Calculations on Ti2CSi (Pmmn, orthorhombic) (on the lattice of Zr2CSi) with GGA-PBE yield a density of states N(E) averaged over approximately EF ± 0.2 eV of 0.526 states/eV per atom.

Calculations on VSnSe4 (P3m1) (-3% biaxial strain in the (0001) plane) with LDA yield a density of states N(E) averaged over approximately EF ± 0.2 eV of 0.410 states/eV per atom, a spin polarization ratio near the Fermi energy of 33.22 % and a largest on-site spin moment of 0.968 Bohr magnetons.

Calculations on WMo2 (P-3m1) (-1.5% uniaxial strain along [0001]) with GGA-PBEsol yield a density of states N(E) averaged over approximately EF ± 0.2 eV of 0.548 states/eV per atom, an average electron speed at the Fermi level of 7.695 10⁵ m/s, a strain-induced change in total energy of 4.069 meV per atom and a uniaxial stress (tension positive) of -5.347 GPa.

Calculations on C1b MnNiSb with LDA yield a density of states N(E) averaged over approximately EF ± 0.2 eV of 0.291 states/eV per atom, an average electron speed at the Fermi level of 7.017 10⁵ m/s, a spin polarization ratio near the Fermi energy of 59.91 % and a largest on-site spin moment of 3.405 Bohr magnetons. In the lab, it shows an ordered moment of 3.85 μB (for Mn, XMCD sum rules).